With HSE06@PBE, we obtain for Li<sub>2</sub>AgF<sub>3</sub> [C2/m] a theoretical bandgap energy of 4.0 eV.
With PET-MAD-S 1.6 (machine-learned potential), we obtain for ordered Sn<sub>0.5</sub>Ge<sub>0.5</sub> [Pmma] (under 6 GPa pressure) a mean atomic volume of 26 Å^3/atom.
Calculations on ordered Sn<sub>0.75</sub>Si<sub>0.25</sub> [R3m] with GGA-PBE yield a ΔE<sub>f</sub> of 0.1 eV/atom.
With WC, we obtain for RhCuAl [P3m1] (under 9 GPa pressure) a N(E) within ~0.2 eV of E<sub>F</sub> of 0.435 states/eV per atom and a ⟨v<sub>F</sub>⟩ of 5.688 10⁵ m/s.
Calculations on ordered AlAs<sub>0.75</sub>P<sub>0.25</sub> [P-43m] with PBE+D2 yield a theoretical bandgap energy of 1.3 eV.
Calculations on Lu<sub>2</sub>Co<sub>2</sub>In [P4/mbm] with GGA-PBE yield an a-axis lattice constant of 6.988 angstrom and a unit-cell parameter c of 3.870 angstrom.
With SCAN, we obtain for CrSbO4 [Cmcm] (remark: not the ground state) a theoretical bandgap energy of 1.1 eV.
With r2SCAN+D3(BJ), we obtain for ordered Sn<sub>0.25</sub>Ge<sub>0.75</sub>O<sub>2</sub> [Cmmm] an electron band mass of 0.24 m_e.
With SevenNet-0 (machine-learned potential), we obtain for Li<sub>3</sub>OBr [Pm-3m] (constrained to the Li<sub>3</sub>OCl lattice) (remark: without LO-TO splitting) a highest-frequency Γ mode without LO–TO splitting of 543 cm⁻¹.
With GGA-PBEsol, we obtain for ordered In<sub>0.25</sub>Al<sub>0.75</sub>N [Cm] (under uniaxial strain of -3% in the [010] direction) (remark: doubtful) a harmonic mean of the directional hole effective masses of 0.981 m_e.
With r²SCAN, we obtain for CuVP<sub>2</sub>O<sub>8</sub> [P2<sub>1</sub>/m] a net magnetization of 0.0 Bohr magnetons per atom.
With GGA-PBEsol, we obtain for R-Nb<sub>2</sub>O<sub>5</sub> a theoretical E<sub>g</sub>^dir of 2.891 eV. As measured, Nb2O5 (orthorhombic T-phase, Pbam) has a band gap of 3.42 eV (powder, UV-vis spectroscopy).